Simulation summary

- PbGe (F-43m, no. 216): DFT-LDA volume 29 Å³ per atom
- ordered Ge0.875Si0.125 (Pmn2_1, no. 31): r²SCAN calculated bandgap 0.3 eV
- Co (Fm-3m): GGA-PBEsol volume 10 Å³ per atom [observed: volume = 11.13 Å³/atom (diffraction)]
- SbO2 (Fm-3m, no. 225): PBE+D3 near-Fermi-level density of states (DOS, window half-width ≈ 0.2 eV) 0.486 states/eV per atom, average electron speed at the Fermi level 3.729 10⁵ m/s
- Eu2CrMnSb4 (Imm2, no. 44): r²SCAN (remark: doubtful) near-Fermi-level density of states (DOS, window half-width ≈ 0.2 eV) 0.767 states/eV per atom, spin polarisation in the vicinity of the Fermi level 0.49 %
- WTe2, two-dimensional crystal, biaxial in-plane strain ε = +1.6%: GGA-PBEsol lowest zone-centre optic mode frequency (negative when imaginary) 121.2 1/cm
- LiAg2 (P-3m1): PET-OMat-S (machine-learned potential) K0 57 GPa
- Ga3AlAs3Sb (Amm2, no. 38): GFN1-xTB (tight binding) K0 58 GPa
- HfGeO4 (I41/a), +2.25% shear strain between [100] and [001]: GGA-PBEsol (remark: doubtful) mh* (harmonic average over directions) 1.352 mₑ
- ZnSnS3 (P3m1, no. 156), relaxed from P3m1: PBE+D3(BJ) lowest zone-centre optic mode frequency (negative when imaginary) 28.69 1/cm
- In3GaPAs3 (Pmm2, no. 25), under uniaxial strain of +0.75% in the [100] direction: GGA-PBEsol lattice parameter a 4.221 Å, lattice constant b 4.188 Å, c-axis length 11.85 Å, ρ_calc 5.310 g/cm3, mean nearest-neighbour distance 2.547 Å, minimum distance from Ga to its nearest neighbors 2.491 Å
- ZnPbO2 (P4mm): rev-vdW-DF2 ρ_calc 7.418 g/cm3, mean nearest-neighbour distance 2.152 Å, lattice parameter a 3.987 Å, c-axis length 12.87 Å, average distance from the Zn site to its 4 nearest neighbors 2.025 Å
- ordered Sn0.4Ge0.6S (C2/m, no. 12): vdW-DF enthalpy of formation -0.5 eV/atom
- tetragonal WO3 (P4/ncc): r2SCAN+rVV10 volume 13 Å³ per atom [observed: volume = 13.74 Å³/atom (diffraction)]
- BaCaTi2O6 (P4/mmm, no. 123), under uniaxial strain of +0.5% in the [110] direction: rigid-ion Morse (force field) volume 12 Å³ per atom
- NaNbO3 (Amm2): GGA-PBEsol volume 12 Å³ per atom [observed: NaNbO3 (Pbcm): volume = 11.89 Å³/atom (diffraction)]
- Ge2SbGaTe5 (P3m1, no. 156), +0.8% (0001) biaxial strain: MS2 near-Fermi-level density of states (DOS, window half-width ≈ 0.2 eV) 0.259 states/eV per atom
- Cu3Au-type TiZn3: GGA-PBEsol C44 85.12 GPa, Hill-averaged Poisson ratio 0.311, polycrystalline longitudinal sound velocity 5.048 km s⁻¹, speed of sound (shear waves, polycrystal) 2.646 km s⁻¹, Debye temperature from elastic wave velocities 362.4 K
- YSc4GaN6 (P4mm, no. 99), under uniaxial strain of +1% in the [001] direction: SevenNet-l3i5+D3(BJ) (machine-learned potential) volume 12 Å³ per atom
- MgHgZnTe3 (P3m1, no. 156), -4.5% (0001) biaxial strain: GGA-PBE out-of-plane strain normal to (0001) 3.277 %
- BaZrGe2Si2 (Imm2, no. 44): GGA-PBEsol (remark: doubtful) near-Fermi-level density of states (DOS, window half-width ≈ 0.2 eV) 0.244 states/eV per atom
- zinc-blende AlSb, under uniaxial strain of -2% in the [111] direction: DFT-LDA E_strain 3.370 meV atom⁻¹, uniaxial stress σ (positive in tension) -1.907 GPa
- Sr2MnVO6 (P4/mmm, no. 123), under 4 GPa: GGA-PBE net magnetization 0.3 Bohr magnetons per atom
- EuPdRuAs2 (P4/nmm, no. 129): MACE-MPA-0 (machine-learned potential) K0 106 GPa
- β-Hg2MoO4, under uniaxial strain of +1.6% in the [001] direction: PET-OMat-S+D3(BJ) (machine-learned potential) volume 18 Å³ per atom
- SnSi2 (Cm, no. 8): GGA-PBEsol average distance from the Sn site to its 4 nearest neighbors 2.590 Å
- HfZr5N6 (P-6m2, no. 187): GGA-PBEsol near-Fermi-level density of states (DOS, window half-width ≈ 0.4 eV) 0.261 states/eV per atom
- ordered Sn0.2Ge0.8O (I4/mmm, no. 139): MACE-MPA-0 (machine-learned potential) (remark: doubtful: it relaxed to a cell whose proportions differ from the given one's by over 8%; without LO-TO splitting) ω_max(Γ) 484 1/cm
- FeGeSiO6 (P2, no. 3): DFT-LDA (remark: doubtful) mh* (harmonic average over directions) 1.935 mₑ
- ZrSi2O6 (C2, no. 5): HSE calculated direct gap Eg,dir 7.049 eV
- ordered ZnS0.6Se0.4 (I-4m2, no. 119): GGA-PBEsol mh* (harmonic average over directions) 0.323 mₑ, G_VRH 32.08 GPa, Hill-averaged Young's modulus 83.94 GPa, C11 124.8 GPa, C12 34.94 GPa
- SiGe11 (P3m1), +1.5% uniaxial strain along [11-20], other dimensions held: GGA-PBE E_strain 2.125 meV atom⁻¹, uniaxial stress σ (positive in tension) 1.899 GPa